We ran B3LYP on W3MoS6Se2 (space group Imm2) (under biaxial strain of +2% in the (010) plane) and found that its calculated smallest direct gap is 1.856 eV.

In experiments on ZrSe2 (P-3m1), the smallest direct gap is 1.61 eV. When ZrSe2 (space group P21/c) is calculated with HSE06@PBE, the calculated smallest direct gap is 1.447 eV.

We ran PBE0 on tetragonal lead titanate (ε = +1.6% along [001], all other strain components zero) and found that its calculated smallest direct gap is 4.603 eV.

When vacancy-ordered double perovskite rubidium hexachlorozirconate is calculated with SCAN, the calculated smallest direct gap is 4.018 eV.

We ran PBE0@PBE on SnSi2O6 (space group C2) and found that its calculated smallest direct gap is 6.034 eV.

We ran PBE on C5Si (space group P3m1) (under biaxial strain of +1.5% in the (0001) plane) and found that its calculated smallest direct gap is 3.283 eV.

In the lab, unstrained RbBr (rocksalt, Fm-3m) shows a band gap of 7.4 eV. We ran r2SCAN on rubidium bromide (space group Pm-3m) (in the CsBr lattice) and found that its calculated smallest direct gap is 4.501 eV.

When K2NaCl3 (space group P-3m1) (-0.75% biaxial strain in the (0001) plane) is calculated with GW (G0W0@LDA), the calculated smallest direct gap is 8.083 eV.

When unstrained InGaO3 (β-Ga2O3 type, C2/m) is measured, the band gap is 3.3 eV (approximate). We ran PBE0@PBE on InGaO3 (space group P63/mmc) (under biaxial strain of +1.6% in the (0001) plane) and found that its calculated smallest direct gap is 3.618 eV.

We ran HSE06 on Al2PSb (space group R3m) (under biaxial strain of -0.8% in the (0001) plane) and found that its calculated smallest direct gap is 1.148 eV.

When GaAlAsSb (space group P3m1) is calculated with HSE06, the calculated smallest direct gap is 0.831 eV.

When strontium bromide (space group Fm-3m) (in the SrCl2 lattice) is calculated with GW (G0W0@PBE), the calculated smallest direct gap is 6.429 eV.